DFT results

According to HSE06, ordered inverse spinel zinc orthotitanate has a calculated smallest valence-to-conduction band separation at the same k-point of 4.24 eV, a crystal density of 5.32 g/cm³ and an energy above the lowest-energy combination of other phases of 18 meV/atom. Experiment gives Zn2TiO4 (cubic inverse spinel, Fd-3m) an optical gap of 3.44 eV (direct Tauc plot, phase assigned within multiphase powder, diffuse reflectance Tauc plot). Experiment gives Zn2TiO4 (spinel, Fd-3m) a density of 5.32 g/cm³ (X-ray density).
At the HSE06 level, cubic BaZrO3 [Pm-3m] shows a calculated smallest valence-to-conduction band separation at the same k-point of 4.98 eV. When BaZrO3 (Pm-3m) is measured, the smallest direct gap is 4.89 eV (cubic perovskite, UV-visible transmittance).
At the HSE06 level, barium chromium fluoride (BaCrF₇) [P2₁/c] shows a calculated smallest valence-to-conduction band separation at the same k-point of 2.10 eV.
According to HSE06, gallium aluminum phosphide (Ga₂AlP₃) [I4̄m2] has a calculated smallest valence-to-conduction band separation at the same k-point of 2.51 eV.
According to HSE06+D3, bismuth indium sulfide (Bi₃InS₆) [R3m] has a calculated smallest valence-to-conduction band separation at the same k-point of 1.27 eV, a crystal density of 6.51 g/cm³ and an energy above the lowest-energy combination of other phases of 52 meV/atom.
At the HSE06 level, tantalum platinum sulfide (Ta₂Pt₃S₈) [Pbam] shows a calculated smallest valence-to-conduction band separation at the same k-point of 1.31 eV.
According to r²SCANh, barium pyrovanadate [P1̄] has a calculated smallest valence-to-conduction band separation at the same k-point of 4.92 eV, a crystal density of 4.52 g/cm³ and an energy above the lowest-energy combination of other phases of -19 meV/atom. Experimentally, it has a band gap of 3.09 eV (powder, UV-visible absorption edge).
At the HSE06 level, La2MgTiO6 [P21/c] shows a calculated smallest valence-to-conduction band separation at the same k-point of 5.01 eV, a crystal density of 6.10 g/cm³ and an energy above the lowest-energy combination of other phases of -7 meV/atom.
According to HSE06, InAlSb2 [P-4m2] has a calculated smallest valence-to-conduction band separation at the same k-point of 1.17 eV.
At the r²SCANh level, magnesium mercury selenide (MgHgSe₂) [I4̄2d] shows a calculated smallest valence-to-conduction band separation at the same k-point of 1.73 eV, a calculated electronic band gap Eg with SOC included of 1.63 eV, a crystal density of 5.75 g/cm³ and an energy above the lowest-energy combination of other phases of 12 meV/atom.
At the HSE06 level, BiTiNbO6 [P1] shows a calculated smallest valence-to-conduction band separation at the same k-point of 3.74 eV.
At the r²SCANh level, cubic boron arsenide shows a calculated smallest valence-to-conduction band separation at the same k-point of 3.98 eV, a crystal density of 5.24 g/cm³ and an energy above the lowest-energy combination of other phases of 7 meV/atom. When it is measured, the smallest direct gap is 4.12 eV (298 K, ellipsometry) and the density is 5.22 g/cm³.
According to HSE06, La3RhO6 [R-3] has a calculated smallest valence-to-conduction band separation at the same k-point of 3.51 eV, a calculated electronic band gap Eg with SOC included of 3.43 eV, a crystal density of 6.62 g/cm³ and an energy above the lowest-energy combination of other phases of 55 meV/atom.
According to HSEsol, In4Te3 [Pnnm] has a calculated smallest valence-to-conduction band separation at the same k-point of 0.53 eV, a crystal density of 6.38 g/cm³ and an energy above the lowest-energy combination of other phases of 11 meV/atom. When it is measured, the band gap is 0.46 eV.
According to HSE06, rubidium gold iodide (Rb₅AuI₄) [I4/mmm] has a calculated smallest valence-to-conduction band separation at the same k-point of 3.52 eV.
According to HSE06, calcite-type magnesium carbonate has a calculated smallest valence-to-conduction band separation at the same k-point of 7.77 eV, a crystal density of 3.00 g/cm³ and an energy above the lowest-energy combination of other phases of -124 meV/atom. When it is measured, the density is 3 g/cm³ (magnesite, 288 to 293 K).
According to HSE06, geikielite (MgTiO3) [R-3] has a calculated smallest valence-to-conduction band separation at the same k-point of 5.33 eV. In experiments on it, the band gap is 3.7 eV (298 K).
According to HSE06, InAsSe [Pnma] has a calculated smallest valence-to-conduction band separation at the same k-point of 1.27 eV.
At the HSE06 level, calcium magnesium zinc arsenide (CaMgZnAs₂) [P3m1] shows a calculated smallest valence-to-conduction band separation at the same k-point of 1.60 eV.
At the HSE06 level, rhombohedral YOF [R-3m] shows a calculated smallest valence-to-conduction band separation at the same k-point of 6.66 eV. When it is measured, the band gap is 7.2 eV (powder).
At the HSE06 level, CdZn2S3 [Cmc21] shows a calculated smallest valence-to-conduction band separation at the same k-point of 2.86 eV, a calculated electronic band gap Eg with SOC included of 2.84 eV, a crystal density of 4.34 g/cm³ and an energy above the lowest-energy combination of other phases of 5 meV/atom.
According to HSE06, strontium lead oxide (SrPbO₂) [P2₁/m] has a calculated smallest valence-to-conduction band separation at the same k-point of 3.42 eV and a calculated electronic band gap Eg with SOC included of 3.12 eV.
According to HSE06, ZnRuO4 [P2/c] has a calculated smallest valence-to-conduction band separation at the same k-point of 1.28 eV and a calculated electronic band gap Eg with SOC included of 1.18 eV.
According to HSE06, wurtzite magnesium telluride has a calculated smallest valence-to-conduction band separation at the same k-point of 3.36 eV. Experimentally, it has a band gap of 3.49 eV (β, wurtzite, direct).
According to HSE06, cobalt indium fluoride (CoInF₆) [R3̄] has a calculated smallest valence-to-conduction band separation at the same k-point of 4.01 eV and a calculated electronic band gap Eg with SOC included of 4.00 eV.
According to HSE06, MgSb₄Se₇ [P3̄m1] has a calculated smallest valence-to-conduction band separation at the same k-point of 0.51 eV.
At the HSE06 level, Bi₂Se₂S [R3̄m] shows a calculated smallest valence-to-conduction band separation at the same k-point of 0.87 eV.
According to r²SCAN+U, BaMgCrF7 [P21/c] has a calculated smallest valence-to-conduction band separation at the same k-point of 4.11 eV and a calculated electronic band gap Eg with SOC included of 4.10 eV.
At the PBE0 level, K₃ScSi₂O₇ [P6₃/mmc] shows a calculated smallest valence-to-conduction band separation at the same k-point of 6.00 eV, a crystal density of 2.93 g/cm³ and an energy above the lowest-energy combination of other phases of -37 meV/atom.
According to HSEsol, InTeS [P2₁/c] has a calculated smallest valence-to-conduction band separation at the same k-point of 0.99 eV, a calculated electronic band gap Eg with SOC included of 0.53 eV, a crystal density of 5.63 g/cm³ and an energy above the lowest-energy combination of other phases of 57 meV/atom.
At the HSE06 level, PbTi2O6 [P-31m] shows a calculated smallest valence-to-conduction band separation at the same k-point of 2.84 eV.
According to r²SCANh, mercury cadmium telluride (HgCd₄Te₅) [I4̄] has a calculated smallest valence-to-conduction band separation at the same k-point of 1.30 eV, a calculated electronic band gap Eg with SOC included of 1.02 eV, a crystal density of 6.10 g/cm³ and an energy above the lowest-energy combination of other phases of 4 meV/atom. Measurements on HgCd4Te5 (alloy, F-43m) find a band gap of 1.05 eV (300 K, optical transmission).